Calculated properties

Q: What does PBE0 give for Ga substituting for Ge (site 1 of 2) in SnGe2N4 (space group P21/m) (1 in 12)?
A: The calculated width of the largest electronic gap close to E<sub>F</sub> is 1.664 eV, the calculated occupied-unoccupied gap is 1.043 eV, the M<sub>tot</sub> per cell is 1 μB and the largest single-site spin moment (m<sub>max</sub>) is 0.418 μB.

Task: estimate the HSE06@PBE result for orthorhombic MgCd<sub>2</sub>ZnS<sub>2</sub>O<sub>2</sub> (space group Amm2, #38).
Answer: calculated width of the largest electronic gap close to E<sub>F</sub> 2.225 eV and calculated occupied-unoccupied gap 2.225 eV

Q: What does TPSS give for neutral interstitial Al in trigonal ordered Sc<sub>0.5</sub>Al<sub>0.5</sub>N (space group P3m1, #156) (36-atom host supercell)?
A: The calculated width of the largest electronic gap close to E<sub>F</sub> is 1.532 eV and the calculated occupied-unoccupied gap is 0.000 eV.

Experiment gives PtS (P42/mmc) a band gap of 0.64 eV (tetragonal, B17, polycrystal, thermal gap, p-type).
Q: What does PBEsol give for PtS (space group P42/mmc) (remark: doubtful: two programs disagree under PBEsol)?
A: The calculated width of the largest electronic gap close to E<sub>F</sub> is 0.457 eV and the calculated occupied-unoccupied gap is 0.457 eV.

In experiments on Si3N4 (γ, spinel, Fd-3m), the band gap is 5.05 eV.
Task: estimate the HSEsol result for willemite-II trisilicon tetranitride.
Answer: calculated width of the largest electronic gap close to E<sub>F</sub> 5.401 eV and calculated occupied-unoccupied gap 5.401 eV

Task: estimate the PBE0@PBE result for monoclinic GeSi<sub>6</sub> (space group Cm, #8).
Answer: calculated width of the largest electronic gap close to E<sub>F</sub> 1.697 eV and calculated occupied-unoccupied gap 1.697 eV

Task: estimate the HSE06 result for monoclinic Cd<sub>2</sub>Zn<sub>3</sub>S<sub>3</sub>Se<sub>2</sub> (space group Cm, #8).
Answer: calculated width of the largest electronic gap close to E<sub>F</sub> 1.739 eV and calculated occupied-unoccupied gap 1.739 eV

Task: estimate the HSE03 result for a neutral Si-site vacancy (site 6 of 7) in rhombohedral SnSi<sub>11</sub> (space group R3, #146) (48-atom host supercell) (remark: doubtful: the step to a band edge, which was taken from another method's bands, may not hold here).
Answer: calculated width of the largest electronic gap close to E<sub>F</sub> 0.373 eV and calculated occupied-unoccupied gap 0.373 eV

In the lab, CdZn3O4 (alloy, P63mc) shows a band gap of 2.46 eV (film, near-band-edge luminescence).
Q: What does HSE06+D4 give for CdZn3O4 (space group Cm)?
A: The calculated width of the largest electronic gap close to E<sub>F</sub> is 1.891 eV and the calculated occupied-unoccupied gap is 1.891 eV.

Task: estimate the HSE06@PBE result for monoclinic KLaSiS<sub>4</sub> (space group P2<sub>1</sub>/m, #11).
Answer: calculated width of the largest electronic gap close to E<sub>F</sub> 3.786 eV and calculated occupied-unoccupied gap 3.786 eV

Experimentally, InP (P63mc) has a band gap of 1.42 eV (nanostructure, 300 K, photoluminescence).
Q: What does HSE06@PBE give for wurtzite InP (space group P63mc)?
A: The calculated width of the largest electronic gap close to E<sub>F</sub> is 1.280 eV and the calculated occupied-unoccupied gap is 1.280 eV.

Task: estimate the PW91 result for S substituting for I in a sheet of CdI2 (under +1% of biaxial strain in its plane, 12.5% S).
Answer: calculated width of the largest electronic gap close to E<sub>F</sub> 2.189 eV and calculated occupied-unoccupied gap 0.000 eV

Task: estimate the LAK result for C3Si (space group P3m1).
Answer: calculated width of the largest electronic gap close to E<sub>F</sub> 2.067 eV and calculated occupied-unoccupied gap 2.067 eV

Q: What does PBE give for a neutral In-site vacancy in trigonal Cu<sub>2</sub>InGaO<sub>4</sub> (space group P-3m1, #164) (32-atom host supercell)?
A: The calculated width of the largest electronic gap close to E<sub>F</sub> is 0.322 eV and the calculated occupied-unoccupied gap is 0.000 eV.

Task: estimate the r2SCAN result for a Zr-on-In substitution in rhombohedral ordered Sc<sub>0.5</sub>In<sub>0.5</sub>N (space group R-3m, #166) (biaxial ε<sub>∥</sub> = +1.6% in (0001) ({111} in cubic indices), 1/7 substitution).
Answer: calculated width of the largest electronic gap close to E<sub>F</sub> 1.970 eV and calculated occupied-unoccupied gap 0.000 eV

Experiment gives undoped Zn0.25Cd0.75O (alloy, Fm-3m) an optical gap of 2.8 eV.
Q: What does r2SCAN give for a neutral O-site vacancy in cubic ordered Zn<sub>0.25</sub>Cd<sub>0.75</sub>O (space group P-43m, #215) (32-atom host supercell)?
A: The calculated width of the largest electronic gap close to E<sub>F</sub> is 1.312 eV and the calculated occupied-unoccupied gap is 1.312 eV.